Computed values

GGA-PBEsol gives monoclinic AuIn2Sn2Sb [P2/c, No. 13] (2 + 2 superlattice) a near-Fermi-level density of states (DOS, window half-width ≈ 0.4 eV) of 0.432 states/eV per atom.
PET-OMat-S (machine-learned potential) predicts that rhombohedral Sc3C [R-3m, No. 166] has a Voigt–Reuss–Hill shear modulus of 30.32 GPa, a polycrystalline Young's modulus (Hill) of 78.72 GPa, an elastic stiffness coefficient c11 of 151.9 GPa, an elastic stiffness coefficient c12 of 47.36 GPa, an elastic stiffness coefficient c13 of 18.73 GPa and an elastic stiffness coefficient c33 of 120.5 GPa.
TASK predicts that rhombohedral RbLaS2 [R-3m, No. 166] (remark: doubtful) has a mh* (harmonic average over directions) of 0.938 m0.
GGA-PBEsol gives tetragonal CuBSeS [P-4, No. 81] (2 + 2 superlattice) a cell volume per atom of 15.1 Å³/atom.
HSE predicts that monoclinic CsGdSeS [P2/m, No. 10] (1 + 1 superlattice) has a calculated band gap of 2.44 eV.
rev-vdW-DF2 gives a sheet of SnAsSe3 (two layers, turned 180°, Se over Se) a WF of 5.37 eV.
GGA-PBEsol predicts that IrGa2 [C2/m] has a cell volume per atom of 15.3 Å³/atom. When IrGa2 (Cmcm) is measured, the volume is 15.32 Å³/atom (diffraction).
GGA-PBEsol gives cubic Fe2GaGe [Fm-3m, No. 225] a near-Fermi-level density of states (DOS, window half-width ≈ 0.4 eV) of 0.954 states/eV per atom, a spin polarization near the Fermi level of -17.71 % and a maximum local spin moment of 0.167 μ_B.
GGA-PBEsol gives orthorhombic Nb2Mo4Co3Ru3 [Pmm2, No. 25] (1 + 1 superlattice) a heat of formation of 0.13 eV/atom.
HSE predicts that monoclinic MnPtSe4 [C2/m, No. 12] has a calculated band gap of 0.00 eV.
GGA-PBEsol predicts that orthorhombic Ba2ZrNbO6 [Pmma, No. 51] (2 + 2 superlattice) has a near-Fermi-level density of states (DOS, window half-width ≈ 0.4 eV) of 0.158 states/eV per atom.
HISS predicts that tetragonal MgZr2In [P4/mmm, No. 123] has a near-Fermi-level density of states (DOS, window half-width ≈ 0.4 eV) of 0.648 states/eV per atom.
HSE predicts that BaN2 [C2/c] has a calculated band gap of 0.00 eV.
TM predicts that monoclinic RbHTe [P21/m, No. 11] has a heat of formation of -0.56 eV/atom.
MS0 gives monoclinic In3GaTe2S2 [Pm, No. 6] (remark: doubtful: it includes the strain energy of another functional's geometry) a heat of formation of -0.36 eV/atom.
r²SCAN predicts that orthorhombic Sn2MoWO8 [Pmm2, No. 25] (2 + 2 superlattice) has a cell volume per atom of 11.9 Å³/atom.
LAK predicts that orthorhombic Au3Sn [Imm2, No. 44] has a reflectance at 589 nm of 74.65 %, an optical constant n at 589 nm of 2.042, an extinction coefficient at 589 nm of 4.792, an optical constant n at 193 nm of 1.258 and an extinction coefficient at 193 nm of 1.722.
BEEF-vdW gives Ti2GaO [P63/mmc] a heat of formation of -1.46 eV/atom.
rev-vdW-DF2 predicts that triclinic In2H2SeS [P-1, No. 2] (2 + 2 superlattice) has a calculated band gap of 1.41 eV.
mBEEF gives monoclinic BaSrAg4Al2 [C2/m, No. 12] (2 + 2 superlattice) a near-Fermi-level density of states (DOS, window half-width ≈ 0.4 eV) of 0.532 states/eV per atom.
PET-MAD-S 1.6 (machine-learned potential) predicts that hexagonal Cu4Sn2BiSb [P-6m2, No. 187] (1 + 1 superlattice) has an elastic stiffness coefficient c44 of 36.24 GPa, a Voigt-Reuss-Hill Poisson ratio ν_VRH of 0.325, an isotropic aggregate VP of 3.794 km s⁻¹, a speed of sound (shear waves, polycrystal) of 1.931 km s⁻¹ and a θD from the mean sound velocity of 239.3 K.
r²SCAN gives triclinic Cs2TeSeS4 [P1, No. 1] (remark: doubtful) an average electronic part of the relative permittivity of 6.811 and an isotropically averaged refractive index n(λ → ∞) of 2.610.
v2-sregTM predicts that orthorhombic Ta2Mo3W3 [Pmmm, No. 47] (1 + 1 superlattice) has a near-Fermi-level density of states (DOS, window half-width ≈ 0.4 eV) of 0.448 states/eV per atom.
GGA-PBEsol predicts that reidite (ZrSiO4) has a strong-absorption onset (α = 10 μm⁻¹) of 4.441 eV, a reflectance at 589 nm of 14.28 %, an optical constant n at 589 nm of 2.215, an extinction coefficient at 589 nm of 0.000, an optical constant n at 193 nm of 2.777 and an extinction coefficient at 193 nm of 0.648. Experiment gives ZrSiO4 (zircon, I41/amd) a refractive index of 1.92 (visible light).
r²SCAN gives tetragonal Ti2Pt2CuPdAu2 [P-4m2, No. 115] (1 + 1 superlattice) a calculated band gap of 0.00 eV.
DFT-LDA gives zinc-blende ZnS [F-43m, No. 216] a calculated band gap of 1.77 eV. Measurements on ZnS (F-43m) find a band gap of 3.6 eV (sphalerite, at Γ).
TASK predicts that tetragonal SrSe2Te [P-421m, No. 113] has a calculated band gap of 1.55 eV.
r²SCAN gives tetragonal CuInBr4 [I-4, No. 82] a calculated band gap of 1.46 eV.
GGA-PBEsol predicts that orthorhombic HfNb2 [Cmcm, No. 63] has a near-Fermi-level density of states (DOS, window half-width ≈ 0.4 eV) of 1.338 states/eV per atom.
mBEEF gives hexagonal Fe3N [P6322, No. 182] (remark: doubtful: it includes the strain energy of another functional's geometry) a heat of formation of 0.02 eV/atom.
WC predicts that L21 CrCo2In has a calculated band gap of 0.00 eV.
HSE predicts that tetragonal HfInN2 [P4/nmm, No. 129] (4 + 4 superlattice) has a calculated band gap of 0.00 eV.